Calculations on AgBiF4 (space group I41/amd) with SevenNet-l3i5 (machine-learned potential) yield a lowest optical phonon at the zone centre (negative if imaginary) of 24.80 cm⁻¹.
With r2SCAN, we obtain for MgScCu2 (space group P4/mmm) a density of states within about 0.2 eV of the Fermi level of 0.517 states/eV per atom, a mean Fermi velocity of 6.097 10⁵ m/s, a Drude plasma energy (mean over directions) of 6.091 eV, a Drude plasma energy (in the basal plane) of 5.910 eV, a Drude plasma energy (along c) of 6.436 eV and a resistivity times mean free path, ρλ (mean over directions) of 9.158 10⁻¹⁶ Ω m².
Calculations on Rb3CdH5 (space group I4/mcm) with PBEsol yield an elastic Debye temperature of 212.6 K.
With PBEsol, we obtain for HfNi6Sn (space group P-6m2) an elastic constant C33 of 345.3 GPa, an elastic constant C44 of 59.26 GPa, a Poisson's ratio (Hill average) of 0.338, a longitudinal speed of sound in a polycrystal of 5.186 km/s, a transverse speed of sound in a polycrystal of 2.567 km/s and an elastic Debye temperature of 370.4 K.
Calculations on Si2GeSn (space group P-4m2) with PBEsol yield an energy of formation of 0.11 eV per atom.
Calculations on β-Mg2P2O7 with HISS yield a lowest optical phonon at the zone centre (negative if imaginary) of 92.50 cm⁻¹.
With PBEsol, we obtain for LuNbO4 (space group P21/c) a lowest optical phonon at the zone centre (negative if imaginary) of -118.8 cm⁻¹, a mean electronic relative permittivity of 5.630 and a long-wavelength refractive index (mean over directions) of 2.373.
With HSE06+BSE, we obtain for CaAl2B2O7 (space group R32) (under an applied pressure of 2 GPa) a binding energy of the lowest direct exciton of 1.190 eV, an energy of the lowest bright exciton of 5.403 eV and a refractive index at 589 nm with excitons of 1.643.
With rSCAN, we obtain for YAl2CNO (space group R-3m) a mean electron mass of 0.38 electron masses.
Calculations on CrB-type YGe ((001)-plane biaxial strain: +1.6%, cell clamped out of plane) with WC yield a density of states within about 0.2 eV of the Fermi level of 0.515 states/eV per atom and a mean Fermi velocity of 4.481 10⁵ m/s.
With HSE06+D3(BJ), we obtain for W4Se3STe4 (space group Cm) a volume of 21.2 Å³ per atom.
Calculations on Na2MgZrS4 (space group P2/m) (at the lattice parameters of Na2MgZrSe4) with DSH yield a computed band gap of 2.96 eV.
Calculations on LaAuIn2Si (space group Imm2) with MACE-MPA-0 (machine-learned potential) (remark: doubtful: it relaxed to a cell whose proportions differ from the given one's by over 8%) yield an energy of formation of -0.40 eV per atom.
With LDA, we obtain for IrO2 (space group P42/mnm) (uniaxial strain ∥ [110]: -2%) a volume of 10.3 Å³ per atom. Experimentally, unstrained IrO2 (P42/mnm) has a volume of 10.68 Å³/atom (diffraction).
Calculations on CaO2 (space group Pna21) ((001) plane strained biaxially by -1%) with r²SCAN+D3(BJ)-ATM (remark: without LO-TO splitting) yield a top optical phonon of 894 cm⁻¹.
Calculations on Sc3Pd2Au (space group P4/mmm) (at the lattice parameters of Sc3Pd2Ni) with PBEsol yield a resistivity times mean free path, ρλ (along c) of 8.595 10⁻¹⁶ Ω m².
Calculations on Sr2HgMoO6 (space group I4/m) with SevenNet-0 (machine-learned potential) yield a lowest optical phonon at the zone centre (negative if imaginary) of -112.8 cm⁻¹.
Calculations on MoRh3Al2 (space group P4/mmm) with r2SCAN (remark: without LO-TO splitting) yield a top optical phonon of 391 cm⁻¹.
Calculations on ordered In0.875Al0.125P (space group R3m) (at the lattice parameters of In7AlAs8) with PBEsol yield a computed band gap of 0.19 eV.
Calculations on NbFe2In (space group Fm-3m) ((110) plane strained biaxially by +1%) with HSE06 yield a density of 9.363 g/cm³, a mean distance to the nearest neighbour of 2.624 Å, a shortest distance from Nb to its first shell of neighbours of 2.623 Å, a longest distance from Nb to its first shell of neighbours of 2.657 Å and a strain normal to the (110) plane of -0.593 %.
Calculations on SnHfO3 (space group P21/m) with LDA yield a hole mass (harmonic mean over directions) of 1.104 m_e.
Calculations on ordered Sr0.5Ca0.5YAu2Zn2 (space group C2/m) ((001)-plane biaxial strain: +2.4%, cell clamped out of plane) with r2SCAN (remark: without LO-TO splitting) yield a top optical phonon of 171 cm⁻¹.
Calculations on Ge3PO4F3 (space group P1) with PBEsol (remark: doubtful) yield a lattice constant a of 4.565 Å, a lattice constant b of 6.873 Å and a lattice constant c of 6.952 Å.
With PET-OMAD-S (machine-learned potential), we obtain for AlIrF6 (space group R-3) a volume of 11.6 Å³ per atom.